Calculated properties

[DFT-PBEsol] orthorhombic zinc silicon nitride [#33], -3% uniaxial strain along [010], other dimensions held: hole mass (harmonic mean over directions) = 1.039 m_e, energy relative to the unstrained cell = 11.05 meV/atom, uniaxial stress, positive in tension = -11.50 GPa
[DFT-PBE] Zr3ZnLa2O10 [#119] (remark: doubtful): hole mass (harmonic mean over directions) = 1.899 m_e
[DFT-PBE] ordered Sn1.5Ge1.5N4 [#146], -0.8% biaxial strain in the (0001) plane (remark: doubtful): hole mass (harmonic mean over directions) = 1.655 m_e
[r²SCAN+rVV10] YLuSi2O7 [C2/m], -1.5% biaxial strain in the (100) plane: hole mass (harmonic mean over directions) = 2.870 m_e
[DFT (r2SCAN)] ordered CdTe0.5Se0.5 [#8], +1.5% uniaxial strain along [010]: hole mass (harmonic mean over directions) = 0.245 m_e, energy relative to the unstrained cell = 0.794 meV/atom, uniaxial stress, positive in tension = 0.587 GPa
[DFT-PBEsol] ordered Zr0.25Ti0.75O2 [#8], +3% biaxial strain in the (010) plane, other dimensions held: hole mass (harmonic mean over directions) = 2.239 m_e, energy relative to the unstrained cell = 22.57 meV/atom, mean in-plane stress, positive in tension = 9.434 GPa
[PW91] Hf2ScLiO6 [#25] (remark: doubtful): hole mass (harmonic mean over directions) = 5.385 m_e
[GLLB-SC] BiCdSrF [#129] (remark: doubtful): hole mass (harmonic mean over directions) = 0.377 m_e
[DFT-PBE] Rh2O3(II)-type indium sesquioxide (remark: doubtful): hole mass (harmonic mean over directions) = 2.232 m_e
[DFT-PBEsol] SnSeS [#74] (remark: doubtful: the gap is so narrow that the bands may be inverted): hole mass (harmonic mean over directions) = 0.482 m_e
[DFT-PBE] ordered Hf0.25Zr0.5Ti0.25O2 [#6], +3.6% uniaxial strain along [100]: hole mass (harmonic mean over directions) = 2.811 m_e, energy relative to the unstrained cell = 4.873 meV/atom, uniaxial stress, positive in tension = 2.249 GPa
[r²SCAN+D3(BJ)] ordered Hf0.5Zr0.5SnS4 [#6]: hole mass (harmonic mean over directions) = 0.619 m_e
[PW91] Au2BaO4 [#88] (remark: doubtful): hole mass (harmonic mean over directions) = 2.370 m_e
[DFT-PBE] NbScCa2O6 [#123] (remark: doubtful): hole mass (harmonic mean over directions) = 1.378 m_e
[DFT (r2SCAN)] PtHfS4 [#10]: hole mass (harmonic mean over directions) = 0.585 m_e
[DFT-PBE] lead metastannate (PbSnO3) [#87]: hole mass (harmonic mean over directions) = 3.602 m_e
[DFT (LDA)] Cd2SnO4 [Imma], on the lattice of Zn2SnO4 (remark: doubtful): hole mass (harmonic mean over directions) = 2.766 m_e
[DFT (r2SCAN)] MnCuO2 [#2]: hole mass (harmonic mean over directions) = 2.051 m_e, largest spin moment on one atom = 3.699 μB [expt.: ordered moment = 3.05 μB (triclinic, magnetically ordered, powder, for Mn, earlier neutron diffraction)]
[mBJ] Sr2Ta2O7 [Fd-3m]: hole mass (harmonic mean over directions) = 1.752 m_e
[DFT (LDA)] InB7N8 [#35] (remark: doubtful): hole mass (harmonic mean over directions) = 0.689 m_e
[DFT-PBE] HfSn3O8 [#10]: hole mass (harmonic mean over directions) = 1.577 m_e
[DFT-PBEsol] NiV2O6 [C2/m] (remark: doubtful): hole mass (harmonic mean over directions) = 3.219 m_e
[SCAN] HfO2 [P42/nmc], -0.5% biaxial strain in the (001) plane (remark: doubtful): hole mass (harmonic mean over directions) = 1.242 m_e
[DFT-PBEsol] ordered Ba0.5Sr0.5HfO3 [#123], +2.4% uniaxial strain along [001], other dimensions held (remark: doubtful): hole mass (harmonic mean over directions) = 1.211 m_e